Sc2FeCuCo4C2 in I4/mmm, at 4 GPa / SevenNet-l3i5 (machine-learned potential) / atomic volume: 11.1 Å³/atom
MnP-type platinum monogermanide, under biaxial strain of +1.5% in the (001) plane / PET-OMat-S (machine-learned potential) / atomic volume: 17.0 Å³/atom [experiment: unstrained PtGe (Pnma): volume = 16.08 Å³/atom (diffraction)]
Al3PAsSb in C2221, at 3 GPa / DFT-PBEsol (remark: without LO-TO splitting) / ω_max(Γ): 440 cm⁻¹
CdCu2S2SnTe2 in Fmm2 / DFT (LDA) / DOS near E_F (about ±0.2 eV): 0.096 states/eV per atom
InN4Sc2Y in P2/m / DFT-PBEsol / ⟨d_NN⟩ (Y site, 6-fold coordination): 2.362 angstrom
titanium aluminide in Fd-3m / r2SCAN+D3(BJ)-ATM / DOS near E_F (about ±0.2 eV): 0.895 states/eV per atom / Fermi-surface average of v_F: 3.272 10⁵ m/s / spin polarisation of the electronic states near the Fermi level: -25.58 % / maximum atom-resolved spin moment: 1.221 Bohr magnetons
LaPdSi in I41md / DFT-PBEsol / DOS near E_F (about ±0.2 eV): 0.620 states/eV per atom
AlB4N5 in I-4m2, uniaxial [110] strain of +1% / DFT-r2SCAN / calculated VBM–CBM gap: 3.84 eV
Eu2Au4ZnGaIn2 in C222 / SOGGA / atomic volume: 21.4 Å³/atom
FrTe2Y in P6_3/mmc / mBEEF / calculated VBM–CBM gap: 2.02 eV
PtPd2Al in P4/mmm / DFT-HSE06 / Debye characteristic temperature from elastic data: 318.4 K
GaMgPd2Sr in I-4m2 / DFT-PBEsol / bulk modulus K: 73 GPa
BaLaPd2P2 in C2/m / r2SCAN-L / calculated VBM–CBM gap: 0.00 eV
CuIrNi in I4mm, at a pressure of 5 GPa / DFT (LDA) / DOS near E_F (about ±0.2 eV): 1.207 states/eV per atom / Fermi-surface average of v_F: 2.802 10⁵ m/s
BrISn in C2/m, constrained to the PbBrI lattice / rVV10 / minimum optical phonon frequency ω_min at the Γ point (imaginary modes negative): 25.46 cm⁻¹
AlMg2Pd in P6_3/mmc / DFT-PBEsol / minimum optical phonon frequency ω_min at the Γ point (imaginary modes negative): 86.96 cm⁻¹
NbRuTa2 in Fm-3m / rMS-RPBEl / atomic volume: 16.5 Å³/atom
Co3InN in Pm-3m, constrained to the Co3PdN lattice / DFT-r2SCAN / net magnetization: 0.65 μB per atom
AsPRu4Si2Sr2 in Amm2 / DFT-HSE06 / calculated VBM–CBM gap: 0.00 eV
CsAg2Br3 in Immm, on the lattice of CsAg2Cl3 / DFT-r2SCAN / minimum optical phonon frequency ω_min at the Γ point (imaginary modes negative): 17.70 cm⁻¹
Ca2GaGe2Rh6Sn in P-6m2 / OFR2 (remark: doubtful: it includes the strain energy of another functional's geometry) / E_mix (ref. CaRh3GaGe and CaRh3SnGe, both P-6m2): 8.543 meV per atom
NiPtV6 in Pm-3 / DFT-HSE06 / atomic volume: 12.9 Å³/atom
barium oxide in P6_3/m / DFT-PBEsol / E − E_rocksalt: 119.6 meV per atom
Al6N5P in P31m, under biaxial strain of +1.2% in the (0001) plane / LAK / calculated minimum direct band gap: 4.140 eV